Computed values

[r2SCAN] aluminum monoxycarbide (Al₂CO) (space group P6̄m2, no. 187): theoretical VBM–CBM gap = 2.46 eV
[r2SCANh] NaLiS (space group P213): volume = 20.4 Å^3/atom
[r2SCAN+U] Ba2MnTcO6 (space group R-3m): crystallographic density Dx = 6.72 g/cc, energy above the convex hull of competing phases = 5 meV per atom
[r2SCAN] η-Mo₃Fe₃N: volume = 12.4 Å^3/atom
[HSE06] HfVF₆ (space group Fm3̄m, no. 225): total magnetic moment per atom = 0.00 Bohr magnetons per atom
[r2SCAN+U+rVV10] Ca2Mn2AsCl5 (space group R-3m): total magnetic moment per atom = 0.00 Bohr magnetons per atom
[r2SCAN] NaSn (space group I4₁/acd, no. 142): formation energy = -0.26 eV/atom [measured: formation enthalpy = -45.9 kJ/mol (at 298 K)]
[r2SCAN+U+rVV10] LiMnSi₂O₆ (space group C2/c, no. 15): theoretical VBM–CBM gap = 1.74 eV
[r2SCAN+rVV10] Cs₃BP₂ (space group R3̄m, no. 166): crystallographic density Dx = 3.80 g/cc, energy above the convex hull of competing phases = 14 meV per atom, E_coh per atom = 3.20 eV/atom [measured: Cs3BP2 (monoclinic): density = 3.548 g/cm³ (single crystal, X-ray density)]
[r2SCAN] GdZr₄N₅ (space group P4/nmm, no. 129): modulus of rigidity (G) = 147 GPa, elastic modulus (E) = 363 GPa
[r2SCAN] NaLaNb2O7 (space group I-4m2): formation energy = -3.06 eV/atom
[HSE06] Rb2BaHfSi2O8 (space group P-3m1): theoretical VBM–CBM gap = 5.86 eV
[r2SCAN] ZrPdSn (space group F-43m): bulk modulus B0 = 129 GPa
[r2SCAN] Sm₂Tc₂O₆N (space group I4₁md, no. 109) (remark: 4f moments left out): largest atomic magnetic moment = 0.73 μB, saturation magnetic polarisation Js = 0.00 T, spin polarization ratio at the Fermi energy (absolute value) = 0.0 %, E(lowest non-FM order) − E(FM) = -52.9 meV per magnetic atom
[HSE06] CsRb₂As (space group Pmmn, no. 59): theoretical VBM–CBM gap = 1.22 eV
[r2SCAN+rVV10] MgGaBiTe (space group Pmm2): total magnetic moment per atom = 0.00 Bohr magnetons per atom